Formula	Space group	System	Functional	Remark	Electron affinity [eV]	experimental value
BiSbI6	No. 146	2D form, number of layers: 1	PBE+D3	-	3.89	-
CdHgZnTe3	Imm2	(010) surface, 9.0 Å film	DFT (PBEsol)	-	3.95	-
NaBiSSe	No. 31	(100) slab, 4.2 Å thin film	PBE0@PBE	-	2.47	-
A-lanthana	-	(0001) slab, 6.2 Å thin film	r2SCAN meta-GGA	-	1.39	La2O3 (P-3m1): electron affinity = 1.9 eV
boron nitride	-	2D form	revPBE+D3(BJ)	-	1.05	-
Al4Ga2TeSe5	-	sheet	HSE06 hybrid DFT	doubtful	3.74	-
SnPtS4	No. 12	2D form, 3 ML	HSE06 hybrid DFT	-	4.88	-
SnSi2Ge3	No. 31	(100) slab, H-passivated thin film, t = 4.0 Å	DFT (PBEsol)	-	3.05	-
wurtzite zinc telluride	No. 186	(10-10) slab, 14.8 Å thin film	PBE+D4	-	3.42	ZnTe (F-43m): electron affinity = 3.53 eV
chromium sulfide bromide	No. 59	2D form, 2 ML	DFT-LDA	-	5.80	-
molybdenum(VI) oxide-II	No. 11	2D form, number of layers: 1	vdW-DF-cx	-	6.74	MoO3 (Pnma): electron affinity = 6.4 eV
ordered Sn0.5Si0.5O2	No. 14	(010) slab, 6.8 Å thin film	DFT (PBEsol)	-	5.83	-
SbAsP2	No. 1	2D form, 2 ML	DFT-LDA	doubtful	3.90	-
Bi3SbAs2Se3Te6	-	2D form	revTPSS	doubtful	4.97	-
wurtzite AlN	P63mc	(10-10) surface, 13.5 Å film	DFT (PBE)	-	2.92	AlN (wurtzite, P63mc): electron affinity = 1.9 eV (298 K)
Sn3SSe2	No. 164	(10-10) slab, 14.4 Å thin film	DFT-LDA	-	4.52	-
indium monotelluride	-	2D form	r2SCAN+rVV10	-	3.70	-
magnesium oxide	-	(001) slab, 8.5 Å thin film	PBE+D3	-	1.63	MgO (Fm-3m): electron affinity = 1 eV
GaBN2	No. 156	(11-20) slab, 5.7 Å thin film	r2SCAN+rVV10	-	3.16	-
zinc tungstate	No. 15	2D form, number of layers: 1	r2SCAN0	-	3.38	-
rhombohedral lithium niobate	No. 161	(11-20) slab, 10.1 Å thin film	HSE06@PBE	-	3.06	LiNbO3 (R3c): electron affinity = 1.5 eV
CaAl2Si2-type BaCd2As2	No. 164	(10-11) slab, 10.4 Å thin film	DFT-LDA	-	4.13	-
Bi2SbAsSeTe5	No. 6	2D form, number of layers: 1	r2SCAN+rVV10	-	4.47	-
chalcopyrite zinc tin phosphide	-	(110) slab, 5.9 Å thin film	DFT (PBE)	-	5.02	ZnSnP2 (chalcopyrite, I-42d): electron affinity = 4.25 eV
ordered Sc0.5In0.25Al0.25N	No. 166	(11-20) slab, 7.9 Å thin film	DFT-LDA	-	3.32	-
yttrium nitride	-	(001)-cut slab, thickness ~15 Å, La replacing the outermost Y atoms	DFT (PBEsol)	-	1.96	-
antimony(III) telluride	No. 166	2D form, number of layers: 1	r2SCAN+rVV10	-	4.13	-
InGaPSb	P3m1	(11-20) surface, 6.3 Å film	DFT-LDA	-	4.64	-
Pb4CdTe5	No. 87	(110) slab, 21.2 Å thin film	HSE06 hybrid DFT	-	3.85	-
γ-indium monoselenide	No. 160	2D form, number of layers: 1	DFT-LDA	-	4.74	InSe (layered, R3m): electron affinity = 4.45 eV (few layers)
rock salt tin monoselenide	No. 225	(001) slab, 8.9 Å thin film	DFT (PBEsol)	-	3.90	SnSe (orthorhombic (GeS-type, Pnma)): electron affinity = 4.03 eV ((100) face, photoemission plus optical absorption)
aluminum arsenide	-	(10-10)-cut slab, thickness ~14 Å, Sb replacing the outermost As atoms	DFT (PBEsol)	-	3.87	-